Task: estimate the DFT (PBE) result for Ta substituting for Nb in Au3NbSe3S (R3m) (1 in 4).
Answer: lattice parameter a 8.521 Å, unit-cell edge length c 10.76 Å, average distance from the dopant site to its 4 nearest neighbors 2.474 Å and ΔV/V (per-atom volumes) 0.270 %

Task: estimate the DFT (PBE) result for orthorhombic zirconium disilicide (ZrSi₂) (Fddd, No. 70).
Answer: lattice parameter a 5.112 Å, lattice constant b 8.693 Å and unit-cell edge length c 8.990 Å

Task: estimate the DFT (PBEsol) result for an atomically thin sheet of tin diselenide (SnSe₂).
Answer: lattice parameter a 3.804 Å, average nearest-neighbour interatomic distance 2.710 Å, z_max − z_min of the atomic positions 3.176 Å and average nearest-neighbor distance around Sn (CN = 6) 2.710 Å

Task: estimate the DFT (PBEsol) result for Ti2CuAl (P4/mmm).
Answer: lattice parameter a 3.812 Å and unit-cell edge length c 4.035 Å

Q: What does DFT (PBE) give for the point defect I_Te in tetragonal zinc telluride (ZnTe) (I4̄m2, No. 119) (25% I-doped, under -1.2% (001) epitaxial strain)?
A: The lattice parameter a is 4.318 Å, the unit-cell edge length c is 6.673 Å, the average distance from the dopant site to its 4 nearest neighbors is 2.895 Å and the ΔV/V (per-atom volumes) is 6.634 %.

Q: What does DFT (LDA) give for the point defect Ga_Pb (site 2 of 2) in monoclinic Pb₂SnSe₃ (C2/m, No. 12) (12.5% Ga doping)?
A: The lattice parameter a is 21.94 Å, the lattice constant b is 4.204 Å, the unit-cell edge length c is 7.227 Å, the average distance from the dopant site to its 6 nearest neighbors is 2.913 Å and the ΔV/V (per-atom volumes) is -2.472 %.

Task: estimate the DFT (PBEsol) result for orthorhombic antimony trioxide (Pccn, No. 56).
Answer: lattice parameter a 4.904 Å, lattice constant b 12.26 Å, unit-cell edge length c 5.381 Å, mass density 5.984 g/cc, average nearest-neighbour interatomic distance 2.021 Å and minimum atomic pair distance r_min 2.010 Å
Experimentally, Sb2O3 (Pccn) has a = 4.891, b = 12.43, c = 5.406 Å (beta, orthorhombic valentinite, 20 K, powder neutron diffraction, on the paper's own axes) and a density of 5.67 g/cm³ (valentinite).

Q: What does DFT (r2SCAN) give for trigonal SnSi₃C₂Ge₂ (P3m1, No. 156)?
A: The lattice parameter a is 3.607 Å and the unit-cell edge length c is 12.04 Å.

Task: estimate the DFT (PBEsol) result for the point defect Cu_Li in cubic AuLiGa (F4̄3m, No. 216) (12.5% Cu doping).
Answer: lattice parameter a 5.991 Å, average distance from the dopant site to its 4 nearest neighbors 2.572 Å and ΔV/V (per-atom volumes) -0.900 %

Task: estimate the DFT (PBE) result for N substituting for O (site 4 of 6) in Mg3CdZn2O6 (P3m1) (1 in 18).
Answer: lattice parameter a 3.336 Å, unit-cell edge length c 16.13 Å, average distance from the dopant site to its 4 nearest neighbors 2.023 Å and ΔV/V (per-atom volumes) -0.328 %

Q: What does PBE+D3(BJ) give for PdTa2S3Se3 (Cm)?
A: The lattice parameter a is 12.00 Å, the lattice constant b is 3.292 Å, the unit-cell edge length c is 10.06 Å, the mass density is 7.391 g/cc, the average nearest-neighbour interatomic distance is 2.450 Å and the β (conventional cell) is 115.0 degrees.

Q: What does DFT (PBE) give for trigonal ordered InAs₀.₅Sb₀.₅ (P3m1, No. 156)?
A: The lattice parameter a is 4.526 Å and the unit-cell edge length c is 7.448 Å.

Q: What does DFT (PBEsol) give for the point defect Pd_Co in FeSi-type cobalt monosilicide (1-in-16 replacement)?
A: The lattice parameter a is 4.425 Å, the average distance from the dopant site to its 13 nearest neighbors is 2.585 Å and the ΔV/V (per-atom volumes) is 1.811 %.

Task: estimate the DFT (LDA) result for the point defect As_Te in hexagonal manganese telluride (MnTe) (P6₃/mmc, No. 194) (1-in-16 replacement).
Answer: lattice parameter a 4.007 Å, unit-cell edge length c 5.266 Å, average distance from the dopant site to its 6 nearest neighbors 2.481 Å and ΔV/V (per-atom volumes) -0.162 %

Task: estimate the DFT (r2SCAN) result for the point defect Ta_Ti (site 2 of 3) in orthorhombic Ti₃NbC₂ (Imm2, No. 44) (8.33% Ta doping).
Answer: lattice parameter a 6.103 Å, lattice constant b 6.134 Å, unit-cell edge length c 8.659 Å, average distance from the dopant site to its 3 nearest neighbors 2.145 Å and ΔV/V (per-atom volumes) 0.033 %

Q: What does DFT (PBEsol) give for the point defect Bi_Sb in tetragonal ordered Ga₀.₅Al₀.₅Sb (P4̄m2, No. 115) (1-in-16 replacement)?
A: The lattice parameter a is 4.344 Å, the unit-cell edge length c is 6.142 Å, the average distance from the dopant site to its 4 nearest neighbors is 2.716 Å and the ΔV/V (per-atom volumes) is 0.594 %.